Calculated properties

tetragonal YOF (P4/nmm) was studied in r²SCAN+U, where its formation enthalpy equals -4.25 eV/atom. In experiments on YOF (R-3m), the formation enthalpy is -1235 kJ/mol (powder, 298 K, oxide melt drop solution calorimetry).